Calculated properties

* Hf6NiAs2 [P-62m, No. 189]: DFT-r2SCAN calculated SOC-corrected band gap 0.00 eV
* Sr2Mg3Au2 [C2/m, No. 12]: DFT-r2SCAN real part of the dielectric function at 633 nm -11, ε″(633 nm) 14
* manganese(III) metaphosphate [Pccn, No. 56]: r2SCAN+U volume per atom 12.8 Å^3/atom [experiment: volume = 12.66 Å³/atom (diffraction)]
* SrGaMoO5 [C2/c, No. 15]: r2SCAN+U average on-site plus induced spin moment μ_s per Mo 1 Bohr magnetons
* Y2GaP [Cmcm, No. 63]: DFT-r2SCAN average imaginary part of the interband relative permittivity (800–2500 nm) 8.7
* Hf2ON2 [Cc, No. 9]: DFT-r2SCAN valence-band separation E_v1 − E_v2 0.32 eV
* InV(PO4)2 [C2/m, No. 12]: r2SCAN+U volume per atom 11.4 Å^3/atom
* C10H12ClCuNO4 [P-1]: r2SCAN+rVV10 formation energy per atom -0.37 eV atom⁻¹